Calculated properties

HSE06+D3 predicts that cubic V₄GaSe₈ has a theoretical minimum direct energy gap of 0.72 eV. In the lab, it shows a band gap of 0.17 eV (cubic lacunar spinel, single crystal, 300 K, infrared reflectivity).
B3LYP gives antifluorite Na₂Se a theoretical minimum direct energy gap of 3.32 eV.
BEEF-vdW gives FeSi-type CrSi a Cr spin moment of 0.59 μ_B.
r2SCAN+U with independent particles and G0W0's gap, at 589 nm predicts that perovskite CoRbF₃ (geometry optimized at the r²SCAN+U level) has a refractive index of 1.53 and a birefringence Δn of 0.00112. In the lab, it shows a refractive index of 1.511 (at 589 nm).
revTPSS predicts that Ba₃Sr₂Ti₅O₁₅ (barium strontium titanium oxide) (C2/m) has a unit-cell edge length a of 16.807 Å, a length of lattice vector b of 5.608 Å, a cell length c of 6.867 Å and a crystallographic angle β of 105.80 deg.
hybrid DFT (HSE06) predicts that NaCl-type CsH has a formation energy from the elements of -0.18 eV per atom. In experiments on it, the formation enthalpy is -13.5 kcal/mol (rock-salt).
DFT (PBEsol) predicts that alpha-BiB₃O₆ (C2) has an average volume per atom of 11.7 A^3/atom. As measured, it has a volume of 11.13 Å³/atom (diffraction).
DFT (r2SCAN) gives shandite-type Sn₂Co₃S₂ a longitudinal sound velocity of 5.18 km s⁻¹, a S-wave velocity VS of 2.94 km s⁻¹ and a TD of 389 K.
DFT (PBEsol) predicts that CsTmCdTe3 (Cmcm) has a unit-cell edge length a of 4.415 Å, a length of lattice vector b of 16.795 Å and a cell length c of 11.551 Å. Experiment gives it a = 4.457, b = 16.824, c = 11.696 Å (293 K, diffraction, on the paper's own axes).
r2SCAN+rVV10 gives intermetallic Y₅Pb₃ (P6₃/mcm) an average volume per atom of 29.0 A^3/atom.
hybrid DFT (HSE06) predicts that intermetallic PtHg₂ (P4/mmm) has a TD of 176 K. Experimentally, it has a Debye temperature of 167 K (tetragonal, from recoil-free fraction, two-phase HgPt + Hg2Pt sample, 199Hg Mössbauer spectroscopy).
hybrid DFT (HSE06) gives galenobismutite (Bi₂PbS₄) (remark: it relaxed far from the starting structure) a G (polycrystalline average) of 18.2 GPa, an isotropic Young's modulus of 45.0 GPa, an orientation-averaged Poisson's ratio of 0.239, an elastic stiffness c11 of 35.5 GPa, an elastic stiffness c12 of 14.5 GPa and an elastic stiffness c13 of 1.2 GPa.
vdW-DF3-opt2 gives B2 YMg (Pm-3m) a formation energy from the elements of -0.10 eV per atom. Measurements on it find a formation enthalpy of -25.2 kJ/mol (powder).
rev-vdW-DF2 gives Na2Ti2As2O (I4/mmm) a Ti spin moment of 0.07 μ_B.
optB86b-vdW predicts that intermetallic Y₅Sn₃ (P6₃/mcm) has an average volume per atom of 28.0 A^3/atom. Measurements on it find a volume of 28.03 Å³/atom (diffraction).
BLYP predicts that CuAl2O4 (Fd-3m) has an average volume per atom of 9.9 A^3/atom. When it is measured, the volume is 9.33 Å³/atom (diffraction).
DFT (r2SCAN) predicts that Ba₂B₆O₁₃H₄ (P2₁) has a formation energy from the elements of -2.43 eV per atom.
vdW-DF3-opt2 gives diamond cubic Si (Fd3̄m) a G (polycrystalline average) of 62.3 GPa, an isotropic Young's modulus of 152 GPa, an orientation-averaged Poisson's ratio of 0.221, an elastic stiffness c11 of 154 GPa, an elastic stiffness c12 of 59.5 GPa and an elastic stiffness c13 of 59.5 GPa. In experiments on it, the shear modulus is 64.1 GPa, the Young's modulus is 169 GPa (diamond, 298 K, in the (111) plane), the Poisson's ratio is 0.22 (diamond, single crystal), the C11 is 166 GPa (diamond, single crystal, pure), the C12 is 65.2 GPa (single crystal, 300 K) and the C13 is 67.4 GPa (single crystal, sample axes, axes 1 and 2 not cube axes, laser ultrasonics group velocity).
LAK predicts that wurtzite AlN (P6₃mc) has a G (polycrystalline average) of 140 GPa, an isotropic Young's modulus of 342 GPa, an orientation-averaged Poisson's ratio of 0.226, an elastic stiffness c11 of 415 GPa, an elastic stiffness c12 of 131 GPa and an elastic stiffness c13 of 97.1 GPa. Measurements on AlN (P63mc) find a shear modulus of 127 GPa (ceramic, hot pressed, 1% porosity), a Young's modulus of 350 GPa (typical value), a Poisson's ratio of 0.237 (isotropic average of measured elastic constants), a C11 of 402.5 GPa (wurtzite), a C12 of 148.4 GPa (wurtzite) and a C13 of 99 GPa.
HSE06, corrected for spin-orbit coupling predicts that EuAuSb (europium gold antimonide) (P6₃/mmc) has a formation energy from the elements of -0.98 eV per atom.
DD-r2SCANH with spin-orbit coupling gives Pb₃BiP₃O₁₂ (Cc) (r2SCAN-optimized structure) a theoretical minimum direct energy gap of 5.42 eV.
DFT (r2SCAN) predicts that matlockite-type BaClF (P4/nmm) has a formation energy from the elements of -3.64 eV per atom.
DFT (PBE) gives CsSCN (Pnma) a unit-cell edge length a of 8.219 Å, a length of lattice vector b of 6.598 Å and a cell length c of 8.510 Å. In the lab, it shows a = 7.978, b = 6.332, c = 8.332 Å (diffraction, on the paper's own axes).
vdW-DF2 gives KPb₂Cl₅ (potassium lead chloride) (P2₁/c) an elastic stiffness c33 of 37.0 GPa, an elastic stiffness c44 of 11.6 GPa and an elastic stiffness c66 of 13.0 GPa.
r2SCAN+D3 predicts that PbFeO(BO3) (Pnma) has a bulk modulus B of 73 GPa.
DFT (LDA) gives CeNiC₂ (cerium nickel carbide) (Amm2) a net magnetization of 0.00 Bohr magnetons per atom.
rVV10 predicts that D022 Al₃V has a formation energy from the elements of -0.29 eV per atom. Measurements on it find a formation enthalpy of -111 kJ/mol (at 298 K, by calorimetry).
optB86b-vdW gives CeCo₃B₂ (cerium cobalt boride) (P6/mmm) a formation energy from the elements of -0.51 eV per atom.
r2SCANh predicts that scheelite-type CaMoO4 (I41/a) has a theoretical minimum direct energy gap of 4.73 eV. When it is measured, the band gap is 3.87 eV (powder, optical band gap).
r2SCAN+D4 gives C14 Cr₂Ti an average volume per atom of 13.2 A^3/atom. When it is measured, the volume is 14.05 Å³/atom (diffraction).
DFT (PBEsol) gives scheelite WSrO₄ (I4₁/a) (remark: of the electrons alone, at long wavelengths) a refractive index of 1.90 and a birefringence Δn of 0.0151. When it is measured, the refractive index is 1.8719 (at 589 nm, along c).
DFT (PBEsol) predicts that ScF₃ (scandium fluoride) (Pm3̄m) has an ε∞ of 2.25.